Calculated properties

We ran HSE06 on GeSiC2 in P3m1 (+1% biaxial strain in the (0001) plane) and found that its theoretical bandgap energy is 2.73 eV. We ran GW (G0W0 from PBE) on NaNbS2 in P63/mmc and found that its theoretical bandgap energy is 0.99 eV. We ran GGA-PBE on GaAl6N7 in R3m (under biaxial strain of +0.5% in the (0001) plane) and found that its theoretical bandgap energy is 2.88 eV. We ran HSE06 on yttrium indium oxide (YInO3) in R32 and found that its theoretical bandgap energy is 4.19 eV. Experimentally, YInO3 (P63cm) has a band gap of 3.8 eV (powder, diffuse reflectance edge). We ran GGA-PBEsol on rock-salt sodium bromide in Fm-3m (-3.6% biaxial strain parallel to (001), zero out-of-plane strain) and found that its theoretical bandgap energy is 4.26 eV. Measurements on unstrained NaBr (Fm-3m) find a band gap of 7.1 eV. We ran LDA on Sc2In in P63/mmc (under biaxial strain of -3.6% in the (10-10) plane) and found that its theoretical bandgap energy is 0.00 eV. We ran GGA-PBEsol on CuCrTe2 in P-4m2 (uniaxial strain ε = +2% along [100]) and found that its theoretical bandgap energy is 0.00 eV. When HfTi3O8 in P2/m (under biaxial strain of +2.4% in the (001) plane) is calculated with GGA-PBE, the theoretical bandgap energy is 1.91 eV. We ran GW (G0W0 from PBE) on zinc-blende GaP in F-43m and found that its theoretical bandgap energy is 2.13 eV. When it is measured, the band gap is 2.26 eV (300 K). When CuAu-I ordered InGaAs2 in P-4m2 is calculated with r2SCANh, the theoretical bandgap energy is 0.81 eV. Experimentally, Ga0.5In0.5As (alloy, F-43m) has a band gap of 0.81 eV. We ran GGA-PBEsol on ZrMoCo6 in Pmm2 and found that its theoretical bandgap energy is 0.00 eV. We ran GGA-PBEsol on PdPt2Co3O6 in C2/m (under biaxial strain of +1.2% in the (001) plane) and found that its theoretical bandgap energy is 0.00 eV. We ran HSE06 on a two-dimensional crystal of BiSbSe2Te and found that its theoretical bandgap energy is 1.33 eV. We ran HSE06 on In5P3Bi2 in I-4m2 and found that its theoretical bandgap energy is 0.00 eV. We ran HSE06 on quartz-type germania and found that its theoretical bandgap energy is 5.52 eV. Measurements on it find a band gap of 6.6 eV (hexagonal, quartz type). We ran LDA+U on NaGdO2 in I41/amd (under biaxial strain of +3% in the (001) plane) and found that its theoretical bandgap energy is 3.45 eV. When SiGe3O8 in Immm (under biaxial strain of -3% in the (001) plane) is calculated with PBE+D3(BJ), the theoretical bandgap energy is 2.56 eV. When YScAlN3 in P3m1 is calculated with GW (G0W0 from PBE), the theoretical bandgap energy is 1.03 eV. We ran GGA-PBEsol on MoSn3S7Te in R3m and found that its theoretical bandgap energy is 0.00 eV. We ran GGA-PBEsol on In2Ga5AlN8 in Cm (+4.5% biaxial strain in the (100) plane) and found that its theoretical bandgap energy is 0.95 eV. When L10 NiFe in P4/mmm (started as Cmmm) is calculated with GGA-PBE, the theoretical bandgap energy is 0.00 eV. We ran HSE06@PBE on molybdenum sulfide selenide (MoSeS) in C2/m and found that its theoretical bandgap energy is 1.35 eV. When MoSeS (P3m1) is measured, the optical gap is 1.78 eV (film, 1 layer, 0 K, photoluminescence of the neutral exciton). We ran GFN1-xTB (tight binding) on SnSi5Ge6 in Pmm2 (uniaxial strain ε = +0.75% along [010]) and found that its theoretical bandgap energy is 0.24 eV. We ran GGA-PBEsol on Cs2LuAgI6 in Fm-3m (+1.5% shear strain between [110] and [001]) and found that its theoretical bandgap energy is 1.95 eV. We ran HSE06@PBE on BaSrF2Cl2 in Imma (uniaxial strain ε = +0.75% along [001]) and found that its theoretical bandgap energy is 7.09 eV. We ran HSE06@PBE on Al5GaN6 in P4/mmm (same cell size and shape as Al5InN6) and found that its theoretical bandgap energy is 3.33 eV. We ran PW91 on Hf2Ti2AlN3 in P-3m1 and found that its theoretical bandgap energy is 0.00 eV. We ran GGA-PBE on In3GaSbAs3 in Pm (under biaxial strain of -2.25% in the (001) plane) and found that its theoretical bandgap energy is 0.00 eV. When WMoO6 in P21/m (under biaxial strain of -2% in the (001) plane) is calculated with rVV10, the theoretical bandgap energy is 0.94 eV. We ran revPBE on Sr2TiSnO6 in P4/mbm and found that its theoretical bandgap energy is 2.11 eV. When millerite (nickel(II) sulfide) is calculated with WC, the theoretical bandgap energy is 0.00 eV. When NiS (hexagonal NiAs-type, low-temperature phase, P63/mmc) is measured, the band gap is 0.15 eV (single crystal, optical reflectivity). When zinc silicon nitride (ZnSiN2) in R3m (under biaxial strain of -3% in the (0001) plane) is calculated with GW (G0W0 from PBE), the theoretical bandgap energy is 2.00 eV.